DFT-PBEsol run on Ag3Au (No. 139), -3% (001) biaxial strain, out-of-plane dimension fixed finished: density of electronic states g(E) within roughly 0.2 eV on either side of the Fermi level = 0.247 states/eV per atom, mean carrier speed at the Fermi energy = 13.25 10⁵ m/s, energy relative to the unstrained structure = 29.64 meV/atom, ⟨σ∥⟩ (tension positive) = -10.30 GPa
GFN1-xTB (tight binding) run on AgRu7 (No. 123), lattice parameters set to AgCu7 values (remark: without LO-TO splitting) finished: ω_max(Γ) = 224 cm-1
DFT-PBEsol run on Ba3Bi2 (No. 164) finished: formation energy = -0.95 eV/atom
DFT-PBEsol run on Al5As6In (No. 21) (remark: without LO-TO splitting) finished: ω_max(Γ) = 375 cm-1
DFT (r2SCAN) run on calcium pyrovanadate (No. 12) finished: arithmetic mean of the Voigt and Reuss shear moduli = 31.88 GPa, E_Hill = 84.37 GPa, highest zone-center phonon frequency of the computed cell = 937.2 cm-1, isotropic Poisson ratio (VRH) = 0.323, polycrystalline longitudinal elastic wave velocity vl = 6.385 km/s, aggregate shear-wave velocity VS = 3.262 km/s
DFT-PBEsol run on La2Zn2AsP (C2/m) finished: density of electronic states g(E) within roughly 0.4 eV on either side of the Fermi level = 0.376 states/eV per atom, arithmetic mean of the Voigt and Reuss shear moduli = 52.91 GPa, E_Hill = 131.5 GPa, highest zone-center phonon frequency of the computed cell = 329.8 cm-1, LaZnAs–LaZnP mixing energy (P63/mmc endmembers as reference) = 3.533 meV/atom, isotropic Poisson ratio (VRH) = 0.243
hybrid DFT (HSE06) run on BaLi2O4Ti (No. 121) finished: unit-cell edge length a = 5.428 Å, lattice constant c = 7.198 Å, ρ = 4.120 g cm⁻³, average nearest-neighbor distance = 1.988 Å
PET-MAD-S 1.6 (machine-learned potential) run on Ru5Pt (P-62m) finished: arithmetic mean of the Voigt and Reuss shear moduli = 141.9 GPa, E_Hill = 362.8 GPa, stiffness matrix element C11 = 465.6 GPa, stiffness matrix element C12 = 172.4 GPa, stiffness matrix element C13 = 157.8 GPa, stiffness matrix element C33 = 548.6 GPa
AM05 run on C4V3W (No. 187) finished: cell volume per atom = 9.3 A^3/atom
DFT (r2SCAN) run on HfNi3 (No. 221) finished: formation energy = -0.47 eV/atom [observed: HfNi3 (P63/mmc): formation enthalpy = -200 kJ/mol]
DFT-PBEsol run on ordered Sc0.5Al0.5N (No. 160), under uniaxial strain of +1% in the [0001] direction finished: strain averaged over the two transverse directions = -0.247 %
MS0 run on Li5PTe (P4/mmm) finished: average electron effective mass = 0.42 m_e
r2SCAN+SOC run on AuIn (No. 129) finished: cell volume per atom = 21.5 A^3/atom
SevenNet-l3i5 (machine-learned potential) run on CrW3 (No. 225) finished: bulk elastic modulus = 313 GPa
rMS-RPBEl run on LiTi (No. 129) finished: cell volume per atom = 19.0 A^3/atom
hybrid DFT (HSE06) run on ordered Sr0.25Ca0.75Hg2 (No. 8) (remark: doubtful) finished: formation energy = -0.51 eV/atom
MACE-MPA-0+D3(BJ) (machine-learned potential) run on HS2Sb (No. 12) finished: lowest zone-center optical phonon frequency (negative if imaginary) = 47.92 cm-1
hybrid DFT (HSE06) run on Ca3SrNb2O9 (P-3m1) (remark: without LO-TO splitting) finished: ω_max(Γ) = 904 cm-1
DFT-PBEsol run on In2MgSc3 (No. 123) finished: bulk elastic modulus = 66 GPa
DFT-PBEsol run on Ba2KOSb (No. 123) finished: cell volume per atom = 29.7 A^3/atom
SevenNet-l3i5 (machine-learned potential) run on AuBr3IKRb (No. 6) finished: lowest zone-center optical phonon frequency (negative if imaginary) = 23.87 cm-1
SCAN run on AlC2Hf (No. 123), under uniaxial strain of -2.4% in the [001] direction finished: cell volume per atom = 11.1 A^3/atom
BEEF-vdW run on ordered Sr0.5Ca0.5Ag (No. 38) finished: cell volume per atom = 30.8 A^3/atom
DFT-PBEsol run on Ca2Hf2O7Sr (No. 139) (remark: without LO-TO splitting) finished: ω_max(Γ) = 754 cm-1